First-principles data

When MoTc2PH2 [P-6m2, hexagonal] is calculated with DFT (r2SCAN), the volume per atom is 10 Å³ per atom. We ran DFT (r2SCAN) on sodium iridate (Na2IrO3) [C2/m, monoclinic] and found that its volume per atom is 11 Å³ per atom. When simple cubic arsenic is calculated with DFT (r2SCAN), the volume per atom is 20 Å³ per atom. Measurements on As (R-3m) find a volume of 21.52 Å³/atom (299 K, diffraction). We ran DFT (r2SCAN) on CaIrSi3 [I4mm] and found that its volume per atom is 17 Å³ per atom. When Cs2Al[B(OH)4](OH)4 [P-4, tetragonal] is calculated with DFT (r2SCAN), the volume per atom is 12 Å³ per atom. When SrCo2Al9 [P6/mmm, hexagonal] is calculated with DFT (r2SCAN), the volume per atom is 17 Å³ per atom. When KNa3Cl4 [Pm-3m] is calculated with DFT (r2SCAN), the volume per atom is 25 Å³ per atom. When Cu5Al [Pmmn, orthorhombic] is calculated with DFT (r2SCAN), the volume per atom is 12 Å³ per atom. We ran r²SCAN+rVV10 on CaSnTe2 [R-3m, rhombohedral] and found that its volume per atom is 32 Å³ per atom. We ran DFT (r2SCAN) on BaPdGa3 [Cmcm, orthorhombic] and found that its volume per atom is 22 Å³ per atom. We ran rev-vdW-DF2 on caustic soda (NaOH) [P4/nmm, tetragonal] and found that its volume per atom is 11 Å³ per atom. Experiment gives NaOH (P21/m) a volume of 10.98 Å³/atom (diffraction). We ran r²SCAN+rVV10 on KInH4 [I41/a, tetragonal] and found that its volume per atom is 16 Å³ per atom. When Sr2LaP2 [P-3m1, trigonal] is calculated with optB86b-vdW, the volume per atom is 35 Å³ per atom. When Cs4(N3)3Br [P42/mmc, tetragonal] is calculated with DFT (r2SCAN), the volume per atom is 24 Å³ per atom. We ran DFT (r2SCAN) on LiMgBe3Al [R3m, rhombohedral] and found that its volume per atom is 13 Å³ per atom. We ran r²SCAN+rVV10 on Na2P2O3S3 [P1, triclinic] and found that its volume per atom is 19 Å³ per atom. When Hf2CS MAX phase is calculated with DFT (r2SCAN), the volume per atom is 15 Å³ per atom. When ThBr2Cl2 [C2/m, monoclinic] is calculated with r²SCAN+D4, the volume per atom is 34 Å³ per atom. We ran DFT (r2SCAN) on LaBe2Al [Cmmm, orthorhombic] and found that its volume per atom is 21 Å³ per atom. We ran hybrid DFT (HSE06) on cubic perovskite barium metasilicate and found that its volume per atom is 11 Å³ per atom. When CaZrB4 [P6/mmm] is calculated with DFT (PBEsol), the volume per atom is 11 Å³ per atom. When NaYZnSe3 [R3m, rhombohedral] is calculated with r²SCAN+rVV10, the volume per atom is 24 Å³ per atom. We ran DFT (r2SCAN) on LiPt2Cd5 [R-3m] and found that its volume per atom is 18 Å³ per atom. When BaGaSn [P63mc, hexagonal] is calculated with DFT (r2SCAN), the volume per atom is 32 Å³ per atom. We ran r²SCAN+D4 on Hf2GeN2I4 [Pm, monoclinic] and found that its volume per atom is 28 Å³ per atom. When antifluorite distrontium silicide is calculated with DFT (r2SCAN), the volume per atom is 37 Å³ per atom. As measured, Sr2Si (Pnma) has a volume of 33.35 Å³/atom (diffraction). When Ba6CdSn3Nb2O18 [P-3m1, trigonal] is calculated with DFT (r2SCAN), the volume per atom is 14 Å³ per atom. We ran DFT (r2SCAN) on zinc gallium oxide (ZnGa2O4) [I-42d, tetragonal] and found that its volume per atom is 12 Å³ per atom. When ScFeC2 [P4/nmm, tetragonal] is calculated with DFT (PBEsol), the volume per atom is 10 Å³ per atom. We ran DFT (r2SCAN) on Ba(N3)Cl [P21/m, monoclinic] and found that its volume per atom is 19 Å³ per atom. We ran DFT (r2SCAN) on BiHgSn2F4 [P-1, triclinic] and found that its volume per atom is 22 Å³ per atom. We ran DFT (r2SCAN) on BaNi2Al9 [P6/mmm, hexagonal] and found that its volume per atom is 18 Å³ per atom.